compound  space group  system  theory  remark  result  experimental value
Li2CoGeO4  P2/m  -  rigid-ion Morse (force field)  -  G_VRH 68.96 GPa; polycrystalline Young's modulus (Hill) 176.7 GPa; Poisson's ratio from the Hill-averaged bulk and shear moduli 0.281; longitudinal acoustic velocity (polycrystalline average) 6.827 km/s; polycrystalline transverse sound velocity 3.768 km/s; elastic-constant Debye temperature T_D 602.1 K  -
2H-SiGe  -  -  optB88-vdW  -  G_VRH 55.28 GPa; polycrystalline Young's modulus (Hill) 131.7 GPa; relative total energy (P3m1 phase taken as zero) 25.84 meV atom⁻¹  -
wurtzite GaSb  P63mc  -  DFT-PBE  -  G_VRH 28.22 GPa; polycrystalline Young's modulus (Hill) 70.04 GPa; energy relative to zinc blende 10.90 meV atom⁻¹  GaSb (cubic, F-43m): Young's modulus = 76 GPa (298 K); GaSb (phase not stated): shear modulus = 34.2 GPa (isotropic average)
InGaAsSb  Pmm2, no. 25  -  PET-OMAD-S (machine-learned potential)  -  G_VRH 24.64 GPa; polycrystalline Young's modulus (Hill) 63.47 GPa  -
lead bismuth vanadium oxide Pb₂BiVO₆  Amm2, no. 38  -  SevenNet-0 (machine-learned potential)  -  G_VRH 9.17 GPa; polycrystalline Young's modulus (Hill) 24.96 GPa; Poisson's ratio from the Hill-averaged bulk and shear moduli 0.361; longitudinal acoustic velocity (polycrystalline average) 2.435 km/s; polycrystalline transverse sound velocity 1.137 km/s; elastic-constant Debye temperature T_D 145.3 K  -
FePtNi2  Pmma  -  PET-OMat-S (machine-learned potential)  -  G_VRH 92.75 GPa; polycrystalline Young's modulus (Hill) 236.1 GPa; Poisson's ratio from the Hill-averaged bulk and shear moduli 0.273; longitudinal acoustic velocity (polycrystalline average) 4.910 km/s; polycrystalline transverse sound velocity 2.745 km/s; elastic-constant Debye temperature T_D 392.8 K  -
lead zinc selenide Pb₄ZnSe₅  I4/mmm, no. 139  -  PET-OMat-S (machine-learned potential)  -  G_VRH 14.95 GPa; polycrystalline Young's modulus (Hill) 37.70 GPa; elastic constant C11 61.17 GPa; elastic constant C12 32.28 GPa; elastic constant C13 0.40 GPa; elastic constant C33 54.69 GPa  -
cubic PbTiO₃  Pm-3m, no. 221  -  DFT (LDA)  -  G_VRH 105.1 GPa; polycrystalline Young's modulus (Hill) 269.2 GPa; elastic constant C11 347.1 GPa; elastic constant C12 133.7 GPa; elastic constant C44 104.0 GPa  C11 = 234 GPa (cubic paraelectric, 783 K), C44 = 62 GPa (cubic paraelectric, 783 K); PbTiO3 (P4mm): Young's modulus = 81 GPa (298 K)
rock-salt BaS  Fm-3m, no. 225  -  DFT-r2SCAN  -  G_VRH 26.33 GPa; polycrystalline Young's modulus (Hill) 65.94 GPa; elastic constant C11 99.53 GPa; elastic constant C12 16.74 GPa; elastic constant C44 19.29 GPa  -
CuCo2BiO4  C2/m  -  DFT-PBEsol  -  G_VRH 62.93 GPa; polycrystalline Young's modulus (Hill) 167.1 GPa; Poisson's ratio from the Hill-averaged bulk and shear moduli 0.328; longitudinal acoustic velocity (polycrystalline average) 5.407 km/s; polycrystalline transverse sound velocity 2.736 km/s; elastic-constant Debye temperature T_D 407.9 K  -
TlSe-type InTlTe₂  -  -  DFT-PBEsol  -  G_VRH 15.49 GPa; polycrystalline Young's modulus (Hill) 38.94 GPa; elastic constant C11 40.30 GPa; elastic constant C12 17.53 GPa; elastic constant C13 16.52 GPa  -
indium aluminum phosphide In₂AlP₃  P3m1, no. 156  in the In₂AlAs₃ lattice  DFT (LDA)  -  G_VRH 35.66 GPa; polycrystalline Young's modulus (Hill) 84.92 GPa; elastic constant C11 97.66 GPa; elastic constant C12 22.46 GPa; elastic constant C13 16.09 GPa  -
lithium iron niobium oxide Li₂Fe₃NbO₈  R-3m, no. 166  -  MACE-MPA-0 (machine-learned potential)  not the ground state  G_VRH 52.06 GPa; polycrystalline Young's modulus (Hill) 134.9 GPa; elastic constant C11 181.0 GPa; elastic constant C12 74.58 GPa; elastic constant C13 61.68 GPa; elastic constant C33 238.2 GPa  -
MgPbS2  P4/mmm  -  PET-OMat-S (machine-learned potential)  -  G_VRH 34.45 GPa; polycrystalline Young's modulus (Hill) 86.42 GPa; elastic constant C11 101.5 GPa; elastic constant C12 54.39 GPa; elastic constant C13 20.08 GPa; elastic constant C33 135.8 GPa  -
Cd₆S₅Se  P3m1, no. 156  -  PET-MAD-S 1.6 (machine-learned potential)  -  G_VRH 14.81 GPa; polycrystalline Young's modulus (Hill) 40.99 GPa; elastic constant C11 80.26 GPa; elastic constant C12 52.16 GPa; elastic constant C13 43.59 GPa; elastic constant C33 88.61 GPa  -
rock-salt TiC  -  -  PET-OMat-S (machine-learned potential)  -  G_VRH 161.0 GPa; polycrystalline Young's modulus (Hill) 395.0 GPa; elastic constant C11 482.2 GPa; elastic constant C12 120.5 GPa; elastic constant C44 149.0 GPa; Poisson's ratio from the Hill-averaged bulk and shear moduli 0.227  shear modulus = 192.9 GPa (isotropic average), Young's modulus = 450 GPa (refractory fibre), C11 = 500 GPa, C12 = 113 GPa (cubic, single crystal, 298 K), C44 = 175 GPa (cubic, single crystal, 298 K), Poisson's ratio = 0.19